| Crystal | Symmetry | Case | Functional | Remark | Result | observed |
|---|---|---|---|---|---|---|
| Bi2GeS4 | R-3m, No. 166 | - | HSE06+D3 | - | calculated band gap E_g 1.04 eV | - |
| MgNiO2 | R-3m, No. 166 | temperature: 300 | Boltzmann equation in PET-OMat, on a structure that the potential relaxed and DFT didn't | - | wave-like tunneling fraction of κ_L at 300 K from the Boltzmann transport equation with a machine learning potential 1.00 %; four-phonon scattering fraction for heat-carrying phonons at 300 K (BTE, MLIP) 7.0 %; MFP below which phonons contribute 50% of κ_lat at 300 K (ML potential, BTE) 36.7 nm; MLIP lattice thermal conductivity in the a direction at 300 K from the phonon BTE 22.28 W m-1 K-1; κ_L along b at 300 K (BTE, MLIP) 22.28 W m-1 K-1; lattice contribution to the c-axis thermal conductivity at 300 K from Boltzmann transport theory with a machine learning potential (MLP) 18.98 W m-1 K-1 | - |
| Li2MgAl | F-43m, No. 216 | - | phonons alone in r²SCAN, at 300 K | - | r2SCAN electron mean free path at 300 K 16.7 nm | - |
| AgBS2 | I-42d, No. 122 | - | DD-RSH-CAM with spin-orbit coupling | - | calculated band gap E_g 3.29 eV | - |
| ordered Ta1.5Nb1.5Sn | Pmm2, No. 25 | - | r2SCAN | - | V/N 18.6 Å³ per atom | - |
| Mg2HgZn2Se5 | I-4m2, No. 119 | - | r²SCAN+rVV10 | - | ρ 5.13 g/cm^3; energy relative to competing phases 27 meV atom⁻¹; cohesive energy 3.06 eV atom⁻¹ | - |
| LaMg7Al5 | Imm2, No. 44 | - | r2SCAN | - | intermediate-to-maximum principal plasma frequency ratio 0.78; solar absorptance of a flat surface 23 %; daylight transmittance at a film thickness of 200 nm 0.00 %; LSPR quality factor −ε′/ε″ (λ = 555 nm) 1.08; optical reflectance for 555 nm light 76 %; difference in %R between polarizations (λ = 555 nm) 4 points | - |
| epsilon-TiO | - | temperature: 300 | Boltzmann equation in PET-OMat, on a structure that the potential relaxed and DFT didn't | - | mode-averaged relative phonon linewidth ⟨Γ/ω⟩ (MLFF + BTE, 300 K) 0.36 %; wave-like tunneling fraction of κ_L at 300 K from the Boltzmann transport equation with a machine learning potential 0.48 %; four-phonon scattering fraction for heat-carrying phonons at 300 K (BTE, MLIP) 3.4 %; MFP below which phonons contribute 50% of κ_lat at 300 K (ML potential, BTE) 82.5 nm | - |
| Hf3TiSi4O16 | P-4m2, No. 115 | - | HSE06 | - | magnetization M 0.00 Bohr magnetons per atom | - |
| Mo2B | Fddd, No. 70 | (100) face | r2SCAN | - | specific surface energy 3.18 J m⁻² | - |
| Ag2TaNbO6 | R3, No. 146 | - | r²SCAN+rVV10 | - | ρ 8.07 g/cm^3; energy relative to competing phases 3 meV atom⁻¹; cohesive energy 6.05 eV atom⁻¹ | - |
| Mg2HfN2 | P-3m1, No. 164 | compare: mixture | BEEF-vdW | - | E_f (BEEF-vdW) -1.014 eV atom⁻¹; standard deviation σ_BEEF of the formation energy E_f 0.202 eV atom⁻¹; ensemble spread of the energy of decomposition into competing phases 9 meV atom⁻¹; fraction of the ensemble in which it is lower in energy than the mixture of competing phases 0.00 % | - |
| SrCu3Ge4O12 | Im-3 | - | r²SCAN+U | - | G 138 GPa; Young's modulus E 346 GPa | - |
| TiMoSi4 | Cccm, No. 66 | - | PBEsol | - | V/N 13.5 Å³ per atom | - |
| Y2MnTe7 | Cmmm, No. 65 | - | r²SCAN+rVV10 | - | ρ 6.39 g/cm^3; energy relative to competing phases 36 meV atom⁻¹; cohesive energy 3.91 eV atom⁻¹; electronic DOS g(E_F) 0.26 per eV per atom | - |
| RuTa3Se8 | Imm2, No. 44 | - | vdW-DF3-opt2 | - | ρ 8.38 g/cm^3; energy relative to competing phases 11 meV atom⁻¹; electronic DOS g(E_F) 0.50 per eV per atom | - |
| In2GaAl2O6N | P63mc, No. 186 | - | r2SCAN | - | B_0 203 GPa | - |
| Tl2GeTe3 | P21/c | - | r²SCAN+rVV10 | - | V/N 32.5 Å³ per atom | - |
| LiAlSnS4 | I-4, No. 82 | - | HSE06 | - | calculated smallest valence-to-conduction band separation at the same k-point 3.71 eV | - |
| SiB6As | P-1, No. 2 | (001) face | r²SCAN+rVV10 | - | IP 5.75 eV | - |
| CaPbSe2 | R-3m | - | r2SCAN | - | ε_elec from r2SCAN 7.76 | - |
| CuHg3GaTe5 | C2221 | - | HSE06 | - | calculated smallest valence-to-conduction band separation at the same k-point 0.44 eV | - |
| ZrSiO4 | I41/amd, No. 141 | - | PBE0 | without LO-TO splitting | ω_max(Γ) 1018 cm-1 | highest zone-centre phonon = 1008 cm⁻¹ (zircon, tetragonal, Raman spectroscopy) |
| LiAg3 | P63/mmc, No. 194 | spin-orbit: if heavy | r2SCAN | - | r2SCAN electron-phonon resistivity at 300 K in the lowest-resistivity direction, including any SOC correction 4.05 μΩ·cm; ratio of worst-direction to best-direction resistivity in r2SCAN, after any SOC correction 1.10; electrical resistivity due to phonon scattering at 77 K in the Ziman approximation, using r2SCAN with any correction for spin-orbit interaction 0.76 μΩ·cm; d ln ρ_e-ph/dT at T = 300 K (r2SCAN, SOC-corrected where applicable) 0.361 % per K; electron momentum relaxation time at 300 K (Drude model) 19.5 fs; ħω_p (r²SCAN) 7.63 eV | - |
| ordered Ge0.5Si0.5B3 | Imma, No. 74 | (110) face | r2SCAN | - | specific surface energy 2.19 J m⁻² | - |
| B2P2O7F2 | P3 | - | r2SCAN | - | static dielectric constant ε_0 4.4 | - |
| Pd2Si | P-62m | - | PBEsol | - | E_f -0.76 eV atom⁻¹ | formation enthalpy = -240 kJ/mol, or -0.828 eV/atom (298 K) |
| TiTa4Fe6Sb5 | I-4, No. 82 | - | r2SCAN | - | B_0 178 GPa | - |
| orthorhombic ZnTa2O6 | - | - | r2SCAN | - | V/N 11.3 Å³ per atom | volume = 11.32 Å³/atom (diffraction) |
| Nd2BiTe4 | Imma | - | r²SCAN+rVV10 | - | G 18 GPa; Young's modulus E 46 GPa | - |
| Y2MgZrS6 | P21/c, No. 14 | - | r²SCAN+rVV10 | - | E_f -2.09 eV atom⁻¹ | - |
| BaMn2Ge2 | I4/mmm, No. 139 | (001) face | r2SCAN | - | E_vac − E_F 1.60 eV | - |